First-principles data

- Sn<sub>4</sub>S<sub>5</sub>Te<sub>3</sub> (#156), uniaxially strained by -2% along [1-100]: r2SCAN+D3(BJ) unit-cell parameter a 3.771 Å, unit cell dimension c 25.08 Å, density 5.394 g/cm^3, average nearest-neighbor distance 2.682 Å, shortest Sn–neighbor distance in the first coordination shell 2.579 Å, maximum distance from Sn to its first-shell neighbors 2.895 Å
- Ti<sub>5</sub>TaSb<sub>2</sub> (#115), uniaxially strained by -1% along [001]: r²SCAN unit-cell parameter a 5.218 Å, unit cell dimension c 5.194 Å, density 7.795 g/cm^3, average nearest-neighbor distance 2.676 Å, shortest Ti–neighbor distance in the first coordination shell 2.597 Å, maximum distance from Ti to its first-shell neighbors 3.263 Å
- C<sub>6</sub>H<sub>4</sub>BrNO (#14), pressurized to 6 GPa: HSE06+D3 unit-cell parameter a 14.49 Å, b-axis length 5.829 Å, unit cell dimension c 5.914 Å, density 2.500 g/cm^3, average nearest-neighbor distance 1.207 Å, shortest N–neighbor distance in the first coordination shell 1.301 Å [measured: C6H4BrNO (P21/c): a = 15.06 Å (290 K, X-ray diffraction, on the paper's own axes)]
- Na<sub>2</sub>NiO<sub>2</sub> (#71), (100)-plane biaxial strain: -1.5%: r²SCAN unit-cell parameter a 2.844 Å, b-axis length 4.465 Å, unit cell dimension c 9.298 Å, density 3.844 g/cm^3, average nearest-neighbor distance 2.037 Å, shortest Na–neighbor distance in the first coordination shell 2.270 Å
- Ba<sub>2</sub>YZrO<sub>6</sub> (#12), pressurized to 10 GPa: r²SCAN unit-cell parameter a 10.27 Å, b-axis length 5.903 Å, unit cell dimension c 6.005 Å, density 6.174 g/cm^3, average nearest-neighbor distance 2.187 Å, shortest Zr–neighbor distance in the first coordination shell 2.064 Å
- GaBiS (#12), (100)-plane biaxial strain: -0.5%: HSE06+D3 unit-cell parameter a 12.28 Å, b-axis length 3.863 Å, unit cell dimension c 7.487 Å, density 6.222 g/cm^3, average nearest-neighbor distance 2.471 Å, shortest Bi–neighbor distance in the first coordination shell 2.686 Å
- Ti<sub>4</sub>RuFe<sub>3</sub> (#139), pressurized to 6 GPa: r²SCAN unit-cell parameter a 4.171 Å, unit cell dimension c 23.62 Å, density 7.437 g/cm^3, average nearest-neighbor distance 2.545 Å, shortest Ru–neighbor distance in the first coordination shell 2.569 Å, maximum distance from Ru to its first-shell neighbors 2.571 Å
- Sc<sub>5</sub>Pt<sub>4</sub>Li (#123): r²SCAN unit-cell parameter a 3.372 Å, unit cell dimension c 16.09 Å, density 9.182 g/cm^3, average nearest-neighbor distance 2.849 Å, shortest Li–neighbor distance in the first coordination shell 3.000 Å, maximum distance from Li to its first-shell neighbors 3.372 Å
- SrCa2MoN4 (Pmn21), at 2 GPa: HSE06 unit-cell parameter a 7.808 Å, b-axis length 6.434 Å, unit cell dimension c 5.413 Å, density 3.905 g/cm^3, average nearest-neighbor distance 2.022 Å, shortest Sr–neighbor distance in the first coordination shell 2.405 Å
- chromium gallium carbide MAX phase: r²SCAN unit-cell parameter a 2.854 Å, unit cell dimension c 12.40 Å, density 7.049 g/cm^3, average nearest-neighbor distance 2.125 Å, shortest Cr–neighbor distance in the first coordination shell 1.960 Å, maximum distance from Cr to its first-shell neighbors 1.960 Å [measured: a = 2.88, c = 12.61 Å (MAX phase), density 6.81 g/cm³ (theoretical density from lattice parameters)]
- Ta<sub>4</sub>TiV<sub>3</sub>Fe<sub>4</sub> (#10): r²SCAN unit-cell parameter a 4.954 Å, b-axis length 5.048 Å, unit cell dimension c 6.652 Å, density 11.46 g/cm^3, average nearest-neighbor distance 2.529 Å, conventional unit-cell parameter β 90.00 deg
- C8H6N2O2Se4 (P-1): r2SCAN+D3(BJ) unit-cell parameter a 4.675 Å, unit cell dimension c 10.64 Å, density 2.753 g/cm^3, average nearest-neighbor distance 1.320 Å, shortest N–neighbor distance in the first coordination shell 1.359 Å, maximum distance from N to its first-shell neighbors 1.456 Å